First-principles data

PBE+U run on gaspéite (NiCO3) finished: formation energy = -1.7 eV/atom; vs measured: formation enthalpy -680 kJ/mol, or -1.41 eV/atom (298 K)
PBE+SOC run on wurtzite ZnTe (P63mc) finished: calculated smallest direct gap = 1.113 eV; vs measured: ZnTe (P63mc): band gap 2.3 eV (nanostructure, micro-photoluminescence of single nanowires at room temperature)
AM05 run on Ba2TiSnO6 (P4/mmm) finished: volume = 13 Å³/atom
rev-vdW-DF2 run on NiPSe3 (R3), under biaxial strain of +1.5% in the (0001) plane (remark: doubtful: the gap is so narrow that the bands may be inverted) finished: mean electron effective mass = 0.59 m_e
GGA-PBEsol run on HfNbTi2O8 (P422), under biaxial strain of -2.4% in the (100) plane finished: net magnetic moment = 0.1 μB/atom
GW (G0W0 from PBE) run on Ga2AlAs3 (P3m1), under uniaxial strain of +1% in the [11-20] direction finished: calculated smallest direct gap = 1.083 eV
GGA-PBE run on K3Re2OBr10 (I4/mmm), -3% axial strain along [001] at fixed cross-section finished: largest spin moment on one atom = 0.961 μB
GGA-PBEsol run on wurtzite GaSb, under biaxial strain of +1% in the (10-10) plane finished: energy relative to the unstrained cell = 1.573 meV/atom, mean in-plane stress, positive in tension = 1.023 GPa
GGA-PBE run on SbTe4 (P4/mcc) finished: volume = 34 Å³/atom
LDA run on Zn2AsI (P3m1) (remark: without LO-TO splitting) finished: highest zone-center phonon frequency = 273 cm-1
r²SCAN run on Ti4AlSi3 (Pm) finished: volume = 15 Å³/atom
GGA-PBE run on Cu3Au-type FeAu3 (remark: not the ground state) finished: density of states within about 0.2 eV of the Fermi level = 1.412 states/eV per atom, spin polarisation near the Fermi level = -78.72 %, largest spin moment on one atom = 3.016 μB; vs measured: FeAu3 (alloy, Fm-3m): ordered moment 3 μB (for Fe, SQUID magnetometry)